Simulation summary

| Formula | Space group | Case | Functional | Result | experiment |
|---|---|---|---|---|---|
| monoclinic TaLaO4 | - | - | r2SCAN | calculated bandgap energy 3.98 eV | - |
| ScAgSe2(10-17) surface | #160 | - | r2SCAN | surface energy σ 0.48 J/m2 | - |
| NbCaF6 | #166 | - | HSE06 | calculated lowest direct bandgap 2.36 eV | - |
| BeV36Ta12C12 | #6 | no spin | r2SCAN | calculated bandgap energy 0.00 eV | - |
| γ-Sn2Bi2O7 | - | - | r²SCAN+rVV10 | mass density 8.55 g cm⁻³; formation energy with respect to competing phases 17 meV/atom; E_coh 4.56 eV atom⁻¹ | - |
| SrRhBi | P21/c | - | r2SCAN | mass density 7.99 g cm⁻³; formation energy with respect to competing phases 44 meV/atom; E_coh 3.81 eV atom⁻¹; N(EF) 0.26 per eV per atom | - |
| orthorhombic YLaO3 | - | - | r²SCAN+rVV10, with faces that a learned potential relaxed and DFT didn't | energy of formation of a 5 nm nanocrystal based on surface slabs optimised with an ML potential instead of DFT -3.657 eV atom⁻¹ | - |
| Eu4Sb2O | I4/mmm | - | r2SCAN | net spin moment 4.00 μB per atom | - |
| Al3Zn(110) surface | #221 | - | r2SCAN | surface energy σ 0.96 J/m2 | - |
| Sc2PdIn | P4/mmm | - | r2SCAN | mass density 6.39 g cm⁻³; formation energy with respect to competing phases 29 meV/atom; E_coh 4.36 eV atom⁻¹; N(EF) 0.60 per eV per atom | - |
| ZnZr8N4 | I4/m | dilute V solute | r2SCAN | E_sol(V) 0.00 eV; enthalpy of solution of V at saturation 0.00 eV; change in crystal volume on incorporating a single vanadium impurity 0.6 Å3 | - |
| β-HgS | - | - | r²SCAN+rVV10 | calculated bandgap energy 0.00 eV | HgS (F-43m): optical gap = 0.54 eV (film, absorption edge from transmission and reflection) |
| NdNaO2(10-17) surface | #166 | - | r2SCAN | surface energy σ 0.75 J/m2 | - |
| Bi3Au2Na3(021) surface | #63 | - | r2SCAN | WF 3.07 eV | - |
| Sr2AlO4 | I4/mmm | (001) surface | r2SCAN | WF 3.96 eV | - |
| CuTiSi | #62 | - | r2SCAN | average energy of a set of vacancies 1.87 eV | - |
| Cr3AlMg2S8(01-12) surface | #166 | - | r2SCAN | ΔE_ads of undissociated H2 at the r²SCAN level -0.20 eV | - |
| Cu2ThGe2 | #12 | - | r2SCAN | B0 122 GPa | - |
| CaTcO3 | Pnma | (100) surface | r2SCAN | surface energy σ 1.61 J/m2 | - |
| CdLi2GeS4(010) surface | #31 | - | r²SCAN+rVV10 | semilocal EA 3.44 eV; E_vac − E_VBM (semilocal DFT) 6.27 eV | - |
| Y2Te2S | #70 | - | the study of doping limits (r²SCAN+rVV10, against HSE06's band edges) | p-type doping limit relative to the valence band maximum 0.36 eV; n-type doping limit below the conduction band minimum -0.84 eV; lesser of the p-type doping limit above EV and the n-type doping limit below EC -0.84 eV | - |
| Pd6MnMg2 | #136 | - | r2SCAN | minimum swap energy ΔE_swap over pairs of unlike atoms 0.11 eV | - |
| In3O4 | #227 | - | r2SCAN | ΔHf -1.65 eV atom⁻¹ | - |
| IrSbS | #29 | start: r²SCAN | GW (G0W0 from r²SCAN) | calculated bandgap energy 1.63 eV | - |